Simulation summary

## KCu2TaSe4 (Ama2), +2% biaxial strain in the (010) plane, other dimensions held
WC results
calculated smallest valence-to-conduction band gap at the same k-point: 1.812 eV

## WMoSTe3 (P3m1)
LDA results
calculated smallest valence-to-conduction band gap at the same k-point: 0.423 eV

## Sc3AlN4 (P4/mmm)
r²SCAN results
calculated smallest valence-to-conduction band gap at the same k-point: 0.499 eV

## Sn2HfGeSi2N8 (Pm), +1.6% biaxial strain in the (001) plane
HSE06@PBE results
calculated smallest valence-to-conduction band gap at the same k-point: 2.920 eV

## Ca2Mg4AsBi3 (Cm)
LDA results
calculated smallest valence-to-conduction band gap at the same k-point: 0.631 eV

## SrAl2ZrO6 (P4/mmm), at 9 GPa
HSE06@PBE results
calculated smallest valence-to-conduction band gap at the same k-point: 4.374 eV

## CaSnO3 (Pm-3m), on the lattice of PbSnO3
PBEsol results
calculated smallest valence-to-conduction band gap at the same k-point: 2.156 eV

## Sb2GeO5 (Cmc21), +2.25% shear strain between [100] and [001]
HSE06@PBE results
calculated smallest valence-to-conduction band gap at the same k-point: 3.491 eV

## rutile SnO2 (P42/mnm)
GW (G0W0@PBE) results
calculated smallest valence-to-conduction band gap at the same k-point: 2.404 eV
lab value: band gap = 3.59 eV (rutile, direct forbidden)

## Pb4S3Se (Pmmm), -1.2% biaxial strain in the (001) plane
r²SCAN results
calculated smallest valence-to-conduction band gap at the same k-point: 0.556 eV

## GeSiO4 (Cmmm), +2.25% shear strain between [001] and [100]
GW (G0W0@PBE) results
calculated smallest valence-to-conduction band gap at the same k-point: 5.561 eV

## HfO2 (hafnium oxide) (P42/mnm), on the lattice of TiO2
PBEsol results
calculated smallest valence-to-conduction band gap at the same k-point: 4.250 eV
lab value: unstrained HfO2 (monoclinic, P21/c): smallest direct gap = 5.61 eV (powder, 300 K, diffuse reflectance)

## Zr3Si3N8 (P-6)
PBE results
calculated smallest valence-to-conduction band gap at the same k-point: 2.150 eV

## ScGaSi2O7 (C2), at 10 GPa
MS2 results
calculated smallest valence-to-conduction band gap at the same k-point: 4.944 eV

## Al2PAs (Cm)
HSEsol results
calculated smallest valence-to-conduction band gap at the same k-point: 2.364 eV

## AlB3N3P (Pmm2)
PBE0@PBE results
calculated smallest valence-to-conduction band gap at the same k-point: 3.246 eV

## TiSSe (P3m1), on the lattice of SnSSe
r²SCAN+rVV10 results
remark: doubtful: the gap is so narrow that the bands may be crossed or inverted
calculated smallest valence-to-conduction band gap at the same k-point: 0.142 eV

## GeBiSbTe4, ultrathin sheet
WC results
calculated smallest valence-to-conduction band gap at the same k-point: 0.628 eV

## Hf2ZrTiS8 (P2/m), +2.25% shear strain between [010] and [001]
vdW-DF-cx results
calculated smallest valence-to-conduction band gap at the same k-point: 0.285 eV

## Li2AgAs (Cmcm)
PBEsol results
remark: doubtful: the gap is so narrow that the bands may be crossed or inverted
calculated smallest valence-to-conduction band gap at the same k-point: 0.135 eV

## 4H-SnS2 (P63mc), -0.8% biaxial strain in the (0001) plane
GW (G0W0@PBE) results
calculated smallest valence-to-conduction band gap at the same k-point: 2.254 eV
lab value: unstrained SnS2 (CdI2 type (C6), P-3m1): smallest direct gap = 2.88 eV (direct transition, optical absorption)

## RbGaSiO4 (P63), on the lattice of RbAlSiO4
PBE results
calculated smallest valence-to-conduction band gap at the same k-point: 4.018 eV

## LuAlO3 (P63/mmc)
mBJ results
calculated smallest valence-to-conduction band gap at the same k-point: 6.052 eV

## Ge3SiO8 (P2), +3% shear strain between [001] and [010]
HSE06@PBE results
calculated smallest valence-to-conduction band gap at the same k-point: 3.874 eV